Simulation summary

compound; symmetry; system; functional; volume [Å³/atom]; measured
ordered Sn0.5Ge0.5Te; Pmn2_1; -; rev-vdW-DF2; 30.0; -
Ga3Al3P4As2; Pmm2; -; PBEsol; 21.1; -
In3Ga3Al2As8; P3m1; -; GFN1-xTB (tight binding); 24.1; -
bcc Mg; -; -; EAM (force field); 23.2; Mg (P63/mmc): volume 23.24 Å³/atom (diffraction)
EuCo2Al9; P6/mmm; +3% uniaxial strain parallel to [1-100]; MACE-MPA-0 (machine-learned potential); 17.6; unstrained EuCo2Al9 (P6/mmm): volume 17.40 Å³/atom (293 K, diffraction)
beta-Sn-type InSb; -; -; PBE; 28.3; InSb (F-43m): volume 33.98 Å³/atom (diffraction)
BaSiO3; Amm2; (001) in-plane biaxial strain of +1%; PBEsol; 13.3; -
Fe2GaAl; P4/mmm; -; MACE-MPA-0 (machine-learned potential); 12.1; -
CuSnO2; Imma; (100) in-plane biaxial strain of +1%; PBEsol; 17.0; -
AlVO4; I-4m2; -; PW91; 10.4; -
zinc-blende GeC; -; -; PBEsol; 11.9; -
ordered InCl0.5Br0.5; R-3m; -; WC; 32.6; -
Mo2PtAg; Pmm2; -2% uniaxial strain parallel to [001]; PET-OMAD-S (machine-learned potential); 15.1; -
D03 Mg3La; -; -; r2SCAN; 26.2; volume 26.16 Å³/atom (diffraction)
C15 ScAl2; -; (001) in-plane biaxial strain of +3%; PBEsol; 18.6; -
zinc-blende HgSe; F-43m; (001) in-plane biaxial strain of +4.5%; vdW-DF-cx; 29.6; unstrained HgSe (F-43m): volume 28.07 Å³/atom (diffraction)